* orthorhombic AuAl (space group Pnma, No. 62): SevenNet-0 (machine-learned potential) (remark: doubtful: it relaxed to a cell whose proportions differ from the given one's by over 8%; without LO-TO splitting) maximum zone-center phonon frequency (no LO-TO splitting) 253 cm-1
* triclinic Hg2SiSe2S2 (space group P1, No. 1): HSE (remark: doubtful: it includes the strain energy of another functional's geometry) ΔH_mix relative to Hg2SiS4 (I-4) and Hg2SiSe4 (I-4) 1.161 meV per atom
* tetragonal Cu2InGaS4 (space group I-42m, No. 121): HSE computed band gap 1.5 eV
* tetragonal BeHg4Te5 (space group I-4, No. 82): PET-OMAD-S+D3(BJ) (machine-learned potential) E_form -0.1 eV per atom
* orthorhombic NiGe, +2% uniaxial strain parallel to [001]: r²SCAN unit-cell parameter a 5.269 Å, lattice parameter b 3.433 Å, unit cell dimension c 5.923 Å, calculated density 8.143 g/cc, mean nearest-neighbor separation 2.330 Å, d_min(Ni–first shell) 2.330 Å; vs observed: NiGe (Pnma): a = 5.4, b = 3.45, c = 5.85 Å (powder, X-ray diffraction, on the paper's own axes)
* rhombohedral ordered HgSe0.75Te0.25 (space group R3m, No. 160), ε_biax = +2.4% in the (11-20) plane: LDA mean atomic volume 30 Å3/atom
* Cd3Se2Te (space group C2), on the lattice of Hg3Se2Te: GGA-PBEsol mean nearest-neighbor separation 2.686 Å, mean first-shell distance at the Cd site 2.735 Å
* tetragonal LuRhAu2 (space group P4/mmm, No. 123), with the lattice vectors of ScRhAu2: r²SCAN (remark: without LO-TO splitting) maximum zone-center phonon frequency (no LO-TO splitting) 185 cm-1